First-principles data

DFT-HSE06 predicts that RuCoPt2Al6 (P3m1, #156) has a DOS within ~0.2 eV of EF of 0.453 states/eV per atom, a G_Hill of 66.90 GPa, a Hill-averaged Young's modulus of 176.6 GPa, a second-order elastic constant C11 of 247.8 GPa, a second-order elastic constant C12 of 114.8 GPa and a second-order elastic constant C13 of 114.3 GPa.
rVV10 gives C8H5FN2O6 (P-1, #2) a B0 of 12 GPa.
DFT-r2SCAN predicts that CaZn7O12 (Im-3, #204) has a R(589 nm) of 62.62 %, an index of refraction n for 589 nm light of 0.972, an optical constant k at λ = 589 nm of 2.551, an index of refraction n for 193 nm light of 1.585 and an optical constant k at λ = 193 nm of 0.304.
DFT-HSE06 predicts that TiV4Cr (F-43m, #216) has a computed band gap of 0.0 eV.
r2SCAN+D3(BJ) predicts that C16H11ClO (P1, #1) (remark: doubtful) has an electron effective mass m* of 5.81 m_0.
DFT-HSE06 predicts that K4Mg4As2BiSb (I4mm, #107) has a formation energy from the elements of -0.7 eV atom⁻¹.
PET-OMat-S (machine-learned potential) predicts that Sr2CrReO6 (Fm-3m) has an average volume per atom of 12 Å^3/atom.
DFT-r2SCAN gives Mg2BeCd3Te6 (P3m1, #156) a formation energy from the elements of -0.7 eV atom⁻¹.
DFT-PBEsol predicts that Mo2Cu3 (P4/nmm) has a theoretical density of 9.794 g/cm^3, a mean nearest-neighbor separation of 2.549 angstrom, a cell parameter a of 2.602 angstrom, a c of 19.16 angstrom and a mean Mo-site bond distance (CN = 12) of 2.700 angstrom.
DFT-r2SCAN gives TaPd3 (Pmmn, #59) a formation energy from the elements of -0.5 eV atom⁻¹. Experimentally, TaPd3 (I4/mmm) has a formation enthalpy of -144.4 kJ/mol (direct synthesis calorimetry at 1473 K).
rVV10 predicts that CO2 (R-3c) (at 4 GPa) has a computed lowest direct bandgap of 6.705 eV.
HISS gives LaGa2 (P6/mmm, #191) (-2% uniaxial deformation along [1-100]) an average volume per atom of 24 Å^3/atom. Experimentally, unstrained LaGa2 (P6/mmm) has a volume of 23.79 Å³/atom (diffraction).